Calculated properties

With DFT-PBEsol, we obtain for the yttrium niobium oxide YNbO4 (#12) a volume of 15.1 Å³/atom. In the lab, YNbO4 (C2/c) shows a volume of 12.36 Å³/atom (diffraction).

With DFT-PBEsol, we obtain for the hafnium titanium gallium antimonide HfTi3Ga4Sb4 (#107) a volume of 19.2 Å³/atom.

Calculations on the barium tin nitride BaSnN2 (#122) with DFT-r2SCAN yield a volume of 18.6 Å³/atom.

With DFT-PBEsol, we obtain for chalcopyrite BeSiN2 (I-42d) (+2% biaxial strain in the (110) plane) a volume of 8.6 Å³/atom. In experiments on unstrained BeSiN2 (Pna21), the volume is 8.36 Å³/atom (diffraction).

With DFT-r2SCAN, we obtain for Cd2SSe (I-42d) a volume of 27.1 Å³/atom.

Calculations on SrCaI2Br2 (P-1) with DFT-PBEsol yield a volume of 34.7 Å³/atom.

With GFN1-xTB (tight binding), we obtain for Ge6SiSn (#82) (biaxially strained by +3% in the (001) plane) a volume of 25.4 Å³/atom.

With DFT-r2SCAN, we obtain for intermetallic Mg2LaZn2 (#69) a volume of 23.0 Å³/atom.